Task: estimate the evGW0@r²SCAN result for monoclinic YScGe<sub>2</sub>O<sub>7</sub> (C2, monoclinic).
Answer: calculated E<sub>g</sub>^dir 6.813 eV

Task: estimate the PBEsol+D3(BJ) result for trigonal PSI (P3m1, trigonal).
Answer: calculated E<sub>g</sub>^dir 1.208 eV

Q: What does r²SCAN+SOC give for Al2C3N6 (R-3c)?
A: The calculated E<sub>g</sub>^dir is 3.432 eV.

Task: estimate the HSE06 result for trigonal InAl<sub>2</sub>AsSb<sub>2</sub> (P3m1, trigonal).
Answer: calculated E<sub>g</sub>^dir 0.418 eV

Task: estimate the B1WC result for ZnCd5S2Te4 (P3m1).
Answer: calculated E<sub>g</sub>^dir 1.032 eV

Task: estimate the HSE03 result for Zn3CdO2S2 (C2) (+3% biaxial strain in the (001) plane).
Answer: calculated E<sub>g</sub>^dir 1.806 eV, strain energy 10.39 meV/atom and average of the two in-plane principal stresses (tension taken as positive) 3.327 GPa

Task: estimate the TPSS result for wurtzite BeO.
Answer: calculated E<sub>g</sub>^dir 7.771 eV
Experiment gives BeO (P63mc) a band gap of 10.6 eV (wurtzite).

Task: estimate the PBEsol result for In2AlP2As (P3m1) (-3% biaxial strain in the (0001) plane).
Answer: calculated E<sub>g</sub>^dir 0.963 eV

Task: estimate the evGW0@r²SCAN result for monoclinic CaClI (C2/m, monoclinic).
Answer: calculated E<sub>g</sub>^dir 6.963 eV

Q: What does HSE06 give for Mg2AlGa3O8 (R-3m)?
A: The calculated E<sub>g</sub>^dir is 5.377 eV.

Q: What does vdW-DF-cx give for rhombohedral In<sub>3</sub>Al<sub>5</sub>P<sub>6</sub>As<sub>2</sub> (R3m, rhombohedral)?
A: The calculated E<sub>g</sub>^dir is 1.150 eV.

Q: What does HSE06 give for tetragonal AuGaSe<sub>2</sub> (P4<sub>2</sub>/m, tetragonal) (+2% (110) biaxial strain, out-of-plane dimension fixed)?
A: The calculated E<sub>g</sub>^dir is 3.803 eV.

Q: What does HSE06 give for cubic LiZrIrSn (F-43m, cubic)?
A: The calculated E<sub>g</sub>^dir is 2.671 eV, the directional harmonic mean hole mass ⟨1/m<sub>h</sub>*⟩⁻¹ is 0.594 m_0, the Hill-averaged shear modulus G<sub>H</sub> is 85.76 GPa, the VRH-averaged elastic modulus E is 217.4 GPa, the second-order elastic constant C<sub>11</sub> is 233.7 GPa and the second-order elastic constant C<sub>12</sub> is 116.8 GPa.

Task: estimate the HSE06 result for Na2PdF6 (P-3m1).
Answer: calculated E<sub>g</sub>^dir 4.349 eV

Q: What does HSE06 give for hexagonal KScO<sub>2</sub> (P6<sub>3</sub>/mmc, hexagonal) (at the lattice parameters of KLuO<sub>2</sub>)?
A: The calculated E<sub>g</sub>^dir is 5.460 eV.

Task: estimate the PBE0+SOC result for rhombohedral CaB<sub>2</sub>HfO<sub>6</sub> (R-3c, rhombohedral) (-2.4% equibiaxial strain in (0001)).
Answer: calculated E<sub>g</sub>^dir 7.703 eV